Computed values

Q: What does DFT-r2SCAN give for ThCu2Sn2 (space group P4/nmm) (+2% biaxial strain in the (001) plane, other dimensions held)?
A: The mean distance to the closest neighbouring atom is 2.742 angstrom and the longest Th–neighbour distance in the first coordination sphere is 3.579 angstrom.

Q: What does MACE-MPA-0 (machine-learned potential) give for Al<sub>2</sub>AsSb (space group R3m) ((0001) plane strained biaxially by -1.5%)?
A: The volume is 25.8 Å³/atom.

Task: estimate the DFT-PBEsol result for EuSnN<sub>2</sub> (space group P3m1) (ε<sub>biax</sub> = +1.6% in the (0001) plane, all other strains zero) (remark: doubtful).
Answer: electron spin polarization in an energy window around E<sub>F</sub> 88.92 %

In experiments on unstrained MgSiO3 (R-3), the volume is 8.75 Å³/atom (diffraction).
Task: estimate the PET-OMat-S (machine-learned potential) result for magnesium metasilicate ilmenite ((0001) plane strained biaxially by -1%).
Answer: volume 8.9 Å³/atom

Q: What does EAM (force field) give for AuCu<sub>2</sub> (space group P-3m1) (-2% [0001] uniaxial strain) (remark: without LO-TO splitting)?
A: The highest optical phonon frequency at Γ is 271 cm⁻¹.

Task: estimate the DFT-PBEsol result for YSc<sub>2</sub>In<sub>3</sub>N<sub>6</sub> (space group C2/m).
Answer: volume 12.5 Å³/atom

Measurements on IrO2 (P42/mnm) find a formation enthalpy of -241.5 kJ/mol (298 K).
Q: What does DFT (LDA) give for rutile iridium oxide (remark: doubtful: it includes the strain energy of another functional's geometry)?
A: The formation enthalpy is -1.21 eV/atom.

Experimentally, BiScO3 (C2) at ambient pressure has a volume of 13.73 Å³/atom (diffraction).
Task: estimate the rev-vdW-DF2 result for bismuth scandate (BiScO<sub>3</sub>) (space group P4mm) (at p = 2 GPa).
Answer: volume 14.2 Å³/atom

Task: estimate the PET-OMAD-S+D3(BJ) (machine-learned potential) result for SiTeO<sub>4</sub> (space group Cmmm) (at p = 15 GPa).
Answer: volume 10.3 Å³/atom

Q: What does rSCAN give for a two-dimensional (2D) nanosheet of TiSSe?
A: The density of states within about 0.2 eV of the Fermi energy is 0.137 states/eV per atom.

Task: estimate the DFT-r2SCAN result for AgCuIn<sub>4</sub> (space group I422) (remark: doubtful: it includes the strain energy of another functional's geometry).
Answer: formation enthalpy -0.02 eV/atom

Task: estimate the DFT-PBE result for Li<sub>4</sub>Sr (space group P6<sub>3</sub>/mmc) (-2.4% [0001] uniaxial strain).
Answer: volume 27.1 Å³/atom

Q: What does DFT-PBEsol give for Sc<sub>2</sub>InGaO<sub>6</sub> (space group R3)?
A: The conduction-band effective mass is 0.47 m_0.

Task: estimate the DFT-PBE result for CdCu (space group Amm2) (at the lattice parameters of AuCu).
Answer: density of states within about 0.2 eV of the Fermi energy 0.308 states/eV per atom and mean carrier speed at the Fermi energy 12.34 10⁵ m/s

In experiments on K5SnAs3 (P21/c), a = 9.219 Å (single crystal, 293 K, single-crystal X-ray diffraction, on the paper's own axes).
Q: What does DFT-PBEsol give for K5SnAs3 (space group P21/c)?
A: The unit-cell edge length a is 9.194 angstrom, the b-axis length is 8.253 angstrom, the lattice parameter c is 17.73 angstrom, the volumetric mass density is 3.105 g/cm³, the mean distance to the closest neighbouring atom is 3.019 angstrom and the cell angle beta (conventional cell) is 121.0 degrees.

Task: estimate the DFT-PBE result for a two-dimensional (2D) nanosheet of AgP<sub>2</sub>BiS<sub>6</sub> (at the lattice parameters of AgP<sub>2</sub>BiSe<sub>6</sub>) (remark: without LO-TO splitting).
Answer: highest optical phonon frequency at Γ 528 cm⁻¹

Task: estimate the revPBE+D3 result for Ga<sub>6</sub>PAs<sub>5</sub> (space group P3m1) (at the lattice parameters of Al<sub>6</sub>PAs<sub>5</sub>).
Answer: hole effective mass m<sub>h</sub>* harmonically averaged over directions 0.108 m_0

In experiments on unstrained NbAs (I41md), the volume is 17.39 Å³/atom (diffraction).
Q: What does DFT-PBEsol give for niobium arsenide (NbAs) (space group I4<sub>1</sub>md) ((001) plane strained biaxially by -1.2%)?
A: The volume is 17.0 Å³/atom.

Task: estimate the DFT (LDA) result for In<sub>3</sub>Cu<sub>5</sub>O<sub>4</sub> (space group Pm) (remark: doubtful: the gap is so narrow that the bands may be crossed or inverted).
Answer: computed band gap E<sub>g</sub> 0.13 eV

Q: What does PBE0@PBE give for CdZn3S2Te2 (space group Cmm2) (+1% uniaxial strain along [001])?
A: The computed minimum direct energy gap is 2.189 eV.

Task: estimate the DFT-r2SCAN result for NbMoAl<sub>10</sub> (space group R-3).
Answer: unit-cell edge length a 4.950 angstrom, lattice parameter c 26.35 angstrom, volumetric mass density 4.086 g/cm³ and mean distance to the closest neighbouring atom 2.710 angstrom

Q: What does DFT-PBEsol give for CoCu5Sn6 (space group P-3m1)?
A: The lowest ω<sub>opt</sub>(Γ) (< 0 if imaginary) is 58.50 cm⁻¹.

Task: estimate the HSE03 result for HfTiSe<sub>4</sub> (space group Pc).
Answer: computed band gap E<sub>g</sub> 0.73 eV

Q: What does DFT-r2SCAN give for HfZr2TiSi4 (space group Pm) (-1% biaxial strain in the (001) plane) (remark: doubtful: the average over energy may be far from the value at the Fermi level itself, and can even change the other way)?
A: The density of states within about 0.4 eV of the Fermi energy is 0.305 states/eV per atom.